Simulation summary

Compound & Symmetry & Case & Method & Remark & Result & experimental value \\
\hline
monoclinic HgPtSeS & P2_1, no. 4 & - & r2SCAN+rVV10 & - & low-frequency dielectric constant 14 & - \\
ScBe2 & Fd-3m & - & DFT (r2SCAN) & - & density 2.71 g/cc; crystal binding energy relative to isolated atoms 3.97 eV atom⁻¹; electronic density of states at the Fermi level N(E_F) 0.388 per eV per atom & - \\
scacchite (MnCl2) & R-3m & - & r2SCAN+rVV10 & - & conduction-band density of states effective mass 10.30 m_0; smallest principal value of the conduction-band effective mass tensor 4.72 m_0; heaviest principal electron mass 10.65 m_0; CB to CB+1 separation ΔE at the CBM k-point 0.02 eV; m*_DOS,h 8.98 m_0; minimum eigenvalue of the hole effective-mass tensor 2.46 m_0 & - \\
tetragonal CaTh3As4 & P4/mmm, no. 123 & - & DFT (r2SCAN) & - & density 7.92 g/cc; crystal binding energy relative to isolated atoms 5.51 eV atom⁻¹; electronic density of states at the Fermi level N(E_F) 0.422 per eV per atom & - \\
trigonal LiScMo2O8 & P-3m1, no. 164 & - & DFT (r2SCAN) & - & E_f -2.5 eV atom⁻¹ & - \\
AgPbMgF5 & Pbcn & - & DFT (r2SCAN) & - & theoretical energy band gap 2.2 eV & - \\
orthorhombic SrCaSi & Pnma, no. 62 & - & hybrid DFT (HSE06) & - & E_f -0.4 eV atom⁻¹ & - \\
cubic Ca3Mg & Pm-3m, no. 221 & - & r2SCAN+rVV10 & - & magnetic moment per atom 0.0 Bohr magnetons per atom & - \\
cubic Na3SeF & Pm-3m, no. 221 & - & DFT (r2SCAN) & - & magnetic moment per atom 0.0 Bohr magnetons per atom & - \\
orthorhombic SnF2 & Cmcm, no. 63 & - & rev-vdW-DF2 & - & E_f -2.3 eV atom⁻¹ & SnF2 (C2/c): formation enthalpy = -648.5 kJ/mol (298.15 K) \\
hexagonal NdPtSb & P6_3mc, no. 186 & - & DFT (PBEsol) & - & E_f -1.1 eV atom⁻¹ & - \\
orthorhombic Na8PdBi7Sb2 & Pmma, no. 51 & wavelength: 633, thickness: 10 & r2SCAN+rVV10, for the best-conducting or the mean polarisation & - & lowest plasmon energy (best-conducting or mean polarization) 3.67 eV & - \\
tetragonal LiGaCl4 & I-4, no. 82 & - & r2SCAN+rVV10 & - & low-frequency dielectric constant 4 & - \\
orthorhombic AgC4N3 & Cmcm, no. 63 & - & DFT (r2SCAN) & - & cell volume per atom 21 Å^3/atom & - \\
orthorhombic CsGeI3 & Amm2, no. 38 & - & r2SCAN+rVV10 & - & cell volume per atom 42 Å^3/atom & CsGeI3 (R3m): volume = 42.79 Å³/atom (293 K, diffraction) \\
rhombohedral Y2SnCl2 & R-3m, no. 166 & - & hybrid DFT (HSE06) & - & theoretical energy band gap 0.0 eV & - \\
hexagonal W3Se2S4 & P-62m, no. 189 & - & r2SCAN+rVV10 & - & magnetic moment per atom 0.0 Bohr magnetons per atom & - \\
low-cristobalite AlPO4 & C2221 & - & DFT (r2SCAN) & - & theoretical energy band gap 6.3 eV & AlPO4 (phase not stated): optical gap = 8.1 eV \\
BaHfAs2 & P63/mmc & - & r2SCAN+rVV10 & - & E_f -1.3 eV atom⁻¹ & - \\
Tm3ScNi8Sn4 & Pm-3m & - & PBEsol, at 300 K with vibrations & - & V(300 K) from PBEsol including phonons 15.81 Å^3/atom & - \\
monoclinic K3Cu4S4 & C2/m, no. 12 & - & r2SCAN+rVV10, for the best-conducting or the mean polarisation & - & lowest plasmon energy (best-conducting or mean polarization) 1.55 eV & - \\
hexagonal LaNiPb & P6_3/mmc, no. 194 & - & DFT (r2SCAN) & - & density 9.01 g/cc; E_hull (compound itself excluded from the hull) 108 meV/atom; crystal binding energy relative to isolated atoms 4.24 eV atom⁻¹; electronic density of states at the Fermi level N(E_F) 0.77 per eV per atom & - \\
SeBr2Cl2 & I-42m & - & hybrid DFT (HSE06) & - & theoretical smallest direct band-gap energy E_g,dir 3.37 eV & - \\
K4CaZnSe4 & I222 & - & r2SCAN with independent particles and HSE06's gap, where absorption reaches 1 per μm & by direct transitions alone, 0.17 eV above the indirect gap & optical absorption edge taken at α = 1 μm⁻¹ 3.31 eV & - \\
hexagonal BeB2C2 & P6_3/mmc, no. 194 & - & DFT (r2SCAN) & - & density 2.33 g/cc; E_hull (compound itself excluded from the hull) 27 meV/atom; crystal binding energy relative to isolated atoms 6.41 eV atom⁻¹ & - \\
monoclinic HfS3 & P2_1/m, no. 11 & - & r2SCAN+rVV10 & - & mean effective mass m* of the heavier charge carrier 0.86 m_0 & - \\
monoclinic BaB2C5 & Pm, no. 6 & - & DFT (r2SCAN) & - & theoretical energy band gap 0.0 eV & - \\
BaAl2F8 & C2/m & - & PBEsol, harmonic & - & minimum PBEsol ω_opt at Γ (< 0 if imaginary) -23 cm^-1; highest Γ-point phonon frequency without LO-TO splitting (PBEsol) 655 cm^-1; minimum phonon wavenumber over wave vectors that double the unit cell (DFT-PBEsol, negative when imaginary) -34 cm^-1; PBEsol minimum phonon frequency ω_min (negative if imaginary, otherwise set to 0) -34 cm^-1; maximum lattice vibrational frequency at the PBEsol level 757 cm^-1 & - \\
tetragonal BeB2Te4 & I-4, no. 82 & - & r2SCAN+rVV10 & - & magnetic moment per atom 0.0 Bohr magnetons per atom & - \\
LaIO4 & Pc & - & r2SCAN, of the electrons alone, at long wavelengths & - & birefringence magnitude 0.097; index of refraction (n) 2.067 & - \\
cubic Sc2NiCu & Fm-3m, no. 225 & wavelength: 800, thickness: 10 & DFT (PBE) & - & lowest principal plasma energy 5.37 eV; reflectance (800 nm) 51 %; plasmonic figure of merit −ε′/ε″ at 800 nm 0.49; perceptual lightness L* 71; a* value -5; colour coordinate b* 6 & - \\
ceria (CeO2) & Fm-3m, no. 225 & - & hybrid DFT (HSE06) & - & theoretical smallest direct band-gap energy E_g,dir 3.71 eV & smallest direct gap = 3.37 eV (fluorite, powder, diffuse reflectance) \\